LDA predicts that a neutral molybdenum vacancy in molybdenite (MoS2) in P63/mmc (supercell size: 24 atoms) (remark: doubtful: the moment doesn't fit the electron count, so bands are partly filled on this k-mesh) has a net magnetic moment of the simulation cell (spin only) of 1.799 Bohr magnetons and a maximum atom-resolved spin moment of 0.254 Bohr magnetons.

revPBE gives tetragonal ZrOS in P4/nmm a calculated energy gap of 0.8 eV.

GGA-PBEsol predicts that the (010) facet of VScGe2Si2 in Amm2 (film 7.3 angstroms in thickness) has an average DOS within approximately ±0.2 eV of the Fermi level of 0.787 states/eV per atom.

r2SCAN+D3(BJ) gives Si substituting for P in TiPBr in P3m1 (1 in 9) a substitution energy E_sub of 2.6 eV.

PBE+D3(BJ) predicts that a carbon dopant on a nitrogen site in SD-Li2PNO2 (dopant: C, 25%) has a calculated max. energy gap near E_F of 4.157 eV and a calculated occupied-unoccupied gap of 1.217 eV.

GGA-PBE gives a neutral aluminum vacancy in CuAl in R-3m (supercell size: 32 atoms) a mean outward displacement of first-shell atoms from the defect site of -0.017 Å and a maximum host-atom displacement of 0.056 Å.

GGA-PBEsol predicts that the (010) facet of Al2Ga3AsSb4 in Cm (film 8.6 angstroms in thickness) has a surface energy σ of 0.6 J m⁻².

PBE+D3(BJ) predicts that a 2D sheet of HfTeS2 in P21/m (1 layer thick) has an enthalpy of formation of -1.1 eV/atom.

MS2 predicts that a neutral silicon vacancy in WGeSi in I4mm (27-atom host supercell, chemical potentials taken from the elemental phases) (remark: doubtful: it includes the strain energy of another functional's geometry) has a defect formation enthalpy ΔH_f of 1.9 eV.

SevenNet-l3i5 (machine-learned potential) predicts that the (010) surface of GaAlSb2 in Pmc21 (7.5 Å film) has a surface energy σ of 0.4 J m⁻².

LDA predicts that TaYBr8 in P2 has a conduction-band effective mass of 1.36 m₀.

r²SCAN gives the (100) facet of ZrMgLi2O4 in I-4m2 (film 8.4 angstroms in thickness) a calculated energy gap of 4.4 eV.

GGA-PBEsol predicts that MoTi in Pm-3m has a lattice constant a of 3.126 Å.

GGA-PBEsol predicts that NaCl-type BiY has a lattice constant a of 6.238 Å, a mass density of 8.152 g/cc, a mean nearest-neighbour distance of 3.119 Å and a shortest interatomic distance of 3.119 Å. In the lab, it shows a = 6.256 Å (NaCl type).

GGA-PBEsol gives Pt substituting for Ni in CoPdNiSi6 in P3m1 (1 in 4) a substitution energy E_sub of -0.1 eV.

r²SCAN gives the (010) surface of ScIn2AlN4 in Cm (3.4 Å film) a calculated energy gap of 2.0 eV.

WC gives the (010) facet of ordered Hf0.5Ti0.5Si2 in Amm2 (film 7.2 angstroms in thickness) an average DOS within approximately ±0.2 eV of the Fermi level of 0.711 states/eV per atom.

HSE06@PBE gives the (001) facet of scheelite-type ZnCaF4 (film 8.2 angstroms in thickness) a calculated energy gap of 7.5 eV.

GGA-PBEsol gives the (001) facet of NiPdSi2 in P21/m (film 11.7 angstroms in thickness) a work function φ of 4.6 eV.

PET-OMat-S (machine-learned potential) predicts that the (10-10) surface of hcp Hf in P63/mmc (11.0 Å film) has a surface energy σ of 2.0 J m⁻².

PBE+D2 predicts that a neutral nitrogen vacancy (next to 2 Nb and 4 Ti) in NbTiCN in I-4m2 (supercell size: 32 atoms) has an average DOS within approximately ±0.4 eV of the Fermi level of 0.358 states/eV per atom.

GGA-PBEsol gives InCuBaH6 in F-43m a lattice constant a of 7.677 Å, a mass density of 4.723 g/cc, a mean nearest-neighbour distance of 1.907 Å and a shortest interatomic distance of 1.767 Å.

PET-OMAD-S (machine-learned potential) gives InBGa4Al6Sb12 in Cm a K_0 of 52 GPa.

LDA gives MnP-type NiSi in Pnma a volume of 12 Å^3/atom. Experiment gives NiSi (Pnma) a volume of 12.15 Å³/atom (diffraction).